rhombohedral NiLaO3 in R-3c by r2SCAN+U → mean phonon frequency 296 cm^-1, Debye temperature from the first moment of the phonon density of states 567 K, largest frequency gap in the phonon band structure 0 cm^-1, E_ZPE 55.0 meV per atom, c_V(298 K) 0.420 J g⁻¹ K⁻¹ [lab value: Debye temperature = 465 K (rhombohedral perovskite, single crystal, calorimetric, specific heat)]
tetragonal Al2FeO4 in I41/amd by r2SCAN+U → average Fe vibrational frequency ω_av 209 cm^-1, average Al vibrational frequency ω_av 419 cm^-1, average O vibrational frequency ω_av 507 cm^-1
tetragonal Ga2CuNb in P4/mmm by DFT (r2SCAN) → average Nb vibrational frequency ω_av 192 cm^-1, average Cu vibrational frequency ω_av 134 cm^-1, average Ga vibrational frequency ω_av 169 cm^-1
antiperovskite Ca3SnO in Pm-3m by DFT (r2SCAN) → average Ca vibrational frequency ω_av 181 cm^-1, average Sn vibrational frequency ω_av 101 cm^-1, average O vibrational frequency ω_av 319 cm^-1
rhombohedral IrRh2MgO6 in R3 by DFT (r2SCAN) → average Mg vibrational frequency ω_av 328 cm^-1, average Rh vibrational frequency ω_av 244 cm^-1, average Ir vibrational frequency ω_av 196 cm^-1, average O vibrational frequency ω_av 496 cm^-1
Cr2Mn3Si3O12 garnet by r2SCAN+U → average Mn vibrational frequency ω_av 163 cm^-1, average Cr vibrational frequency ω_av 336 cm^-1, average Si vibrational frequency ω_av 576 cm^-1, average O vibrational frequency ω_av 497 cm^-1
trigonal RbCs2As2Cl9 in P-3m1 by r2SCAN+rVV10 → average Cs vibrational frequency ω_av 57 cm^-1, average Rb vibrational frequency ω_av 48 cm^-1, average As vibrational frequency ω_av 159 cm^-1, average Cl vibrational frequency ω_av 141 cm^-1
Ba2AuTe2F2 in P-4m2 by r2SCAN+rVV10 → average Ba vibrational frequency ω_av 91 cm^-1, average Au vibrational frequency ω_av 72 cm^-1, average Te vibrational frequency ω_av 98 cm^-1, average F vibrational frequency ω_av 208 cm^-1
tetragonal GaAg2BS4 in I-4 by DFT (r2SCAN) → average Ag vibrational frequency ω_av 72 cm^-1, average Ga vibrational frequency ω_av 179 cm^-1, average B vibrational frequency ω_av 552 cm^-1, average S vibrational frequency ω_av 281 cm^-1
pyrochlore Sn2La2O7 by DFT (r2SCAN) → average La vibrational frequency ω_av 137 cm^-1, average Sn vibrational frequency ω_av 210 cm^-1, average O vibrational frequency ω_av 410 cm^-1
rhombohedral PaCsF6 in R-3 by DFT (r2SCAN) → average Cs vibrational frequency ω_av 58 cm^-1, average Pa vibrational frequency ω_av 126 cm^-1, average F vibrational frequency ω_av 246 cm^-1
rhombohedral ordered Mg0.5Cd0.5O in R-3m by DFT (r2SCAN) → average Mg vibrational frequency ω_av 303 cm^-1, average Cd vibrational frequency ω_av 140 cm^-1, average O vibrational frequency ω_av 379 cm^-1
monoclinic Ho3NdS6 in P21/m by DFT (r2SCAN) → average Nd vibrational frequency ω_av 110 cm^-1, average Ho vibrational frequency ω_av 107 cm^-1, average S vibrational frequency ω_av 236 cm^-1
Bi10Te3 in R-3m by r2SCAN+rVV10 → average Bi vibrational frequency ω_av 72 cm^-1, average Te vibrational frequency ω_av 87 cm^-1
NiAl2O4 in P4122 by r2SCAN+U → average Ni vibrational frequency ω_av 252 cm^-1, average Al vibrational frequency ω_av 441 cm^-1, average O vibrational frequency ω_av 514 cm^-1
Mg5Pd10Si16 in F-43m by DFT (r2SCAN) → average Mg vibrational frequency ω_av 186 cm^-1, average Pd vibrational frequency ω_av 145 cm^-1, average Si vibrational frequency ω_av 297 cm^-1
Zn2TiO4 in P4322 by DFT (r2SCAN) → average Zn vibrational frequency ω_av 174 cm^-1, average Ti vibrational frequency ω_av 291 cm^-1, average O vibrational frequency ω_av 436 cm^-1
cubic In2Mg6N in Fm-3m by DFT (r2SCAN) → average Mg vibrational frequency ω_av 211 cm^-1, average In vibrational frequency ω_av 91 cm^-1, average N vibrational frequency ω_av 400 cm^-1
monoclinic CdHg2Te3 in Cc by r2SCAN+rVV10 → mean phonon frequency 89 cm^-1, Debye temperature from the first moment of the phonon density of states 171 K, largest frequency gap in the phonon band structure 13 cm^-1, E_ZPE 16.6 meV per atom, c_V(298 K) 0.164 J g⁻¹ K⁻¹
monoclinic FeLi4SbO6 in C2 by r2SCAN+U → average Li vibrational frequency ω_av 326 cm^-1, average Fe vibrational frequency ω_av 257 cm^-1, average Sb vibrational frequency ω_av 240 cm^-1, average O vibrational frequency ω_av 435 cm^-1
D024 Pt3Hf in P63/mmc by DFT (r2SCAN) → average Hf vibrational frequency ω_av 123 cm^-1, average Pt vibrational frequency ω_av 121 cm^-1
orthorhombic Ti2MgO5 in Cmcm by DFT (r2SCAN) → average Mg vibrational frequency ω_av 298 cm^-1, average Ti vibrational frequency ω_av 358 cm^-1, average O vibrational frequency ω_av 439 cm^-1
cubic SnSr3N in Pm-3m by r2SCAN+rVV10 → average Sr vibrational frequency ω_av 106 cm^-1, average Sn vibrational frequency ω_av 74 cm^-1, average N vibrational frequency ω_av 296 cm^-1
tetragonal ordered Ba0.5Sr0.5S in P4/nmm by r2SCAN+rVV10 → average Ba vibrational frequency ω_av 96 cm^-1, average Sr vibrational frequency ω_av 110 cm^-1, average S vibrational frequency ω_av 187 cm^-1
rhombohedral FeBi2CaO6 in R3 by r2SCAN+U → average Ca vibrational frequency ω_av 240 cm^-1, average Bi vibrational frequency ω_av 105 cm^-1, average Fe vibrational frequency ω_av 231 cm^-1, average O vibrational frequency ω_av 345 cm^-1
monoclinic Ca5SrSe6 in C2/m by r2SCAN+rVV10 → average Sr vibrational frequency ω_av 129 cm^-1, average Ca vibrational frequency ω_av 175 cm^-1, average Se vibrational frequency ω_av 129 cm^-1
rhombohedral Ca6N2Se3 in R-3c by DFT (r2SCAN) → average Ca vibrational frequency ω_av 191 cm^-1, average N vibrational frequency ω_av 398 cm^-1, average Se vibrational frequency ω_av 120 cm^-1
orthorhombic Ba(SCN)Cl·H2O in Pnma by r2SCAN+rVV10 → average Cl vibrational frequency ω_av 144 cm^-1
Y2ZnS4 in Pnma by DFT (r2SCAN) → average Y vibrational frequency ω_av 141 cm^-1, average Zn vibrational frequency ω_av 144 cm^-1, average S vibrational frequency ω_av 235 cm^-1
cubic AlIrHfMg in F-43m by DFT (r2SCAN) → average Mg vibrational frequency ω_av 290 cm^-1, average Hf vibrational frequency ω_av 141 cm^-1, average Ir vibrational frequency ω_av 115 cm^-1, average Al vibrational frequency ω_av 274 cm^-1
ZnGeN2 in I-42d by DFT (r2SCAN) → average Zn vibrational frequency ω_av 189 cm^-1, average Ge vibrational frequency ω_av 282 cm^-1, average N vibrational frequency ω_av 597 cm^-1
hexagonal Pb3Gd5 in P63/mcm by DFT (r2SCAN) → average Gd vibrational frequency ω_av 85 cm^-1, average Pb vibrational frequency ω_av 80 cm^-1